How well do first-principles methods describe pyrochlore Ho2Ti2O7?

Bulk modulus: experiment: 193.5 GPa (single crystal, resonant ultrasound spectroscopy); 213 GPa (high-pressure X-ray diffraction) | calculated: r²SCAN+U 209 GPa; DFT-r2SCAN 210 GPa
Density: experiment: 6940 kg/m³, or 6.94 g/cm³ | calculated: DFT-HSE06 7.06 g/cm³; r²SCAN+U 7.01 g/cm³; DFT-r2SCAN 7.03 g/cm³; PBE0 7.06 g/cm³
C12: experiment: 116.1 GPa (single crystal, resonant ultrasound spectroscopy) | calculated: DFT-r2SCAN 128 GPa
C44: experiment: 97.7 GPa (at room temperature, by resonant ultrasound spectroscopy, on a single crystal); 97.65 GPa (single crystal, resonant ultrasound spectroscopy) | calculated: DFT-r2SCAN 108 GPa
C11: experiment: 348.4 GPa (single crystal, resonant ultrasound spectroscopy) | calculated: DFT-r2SCAN 374 GPa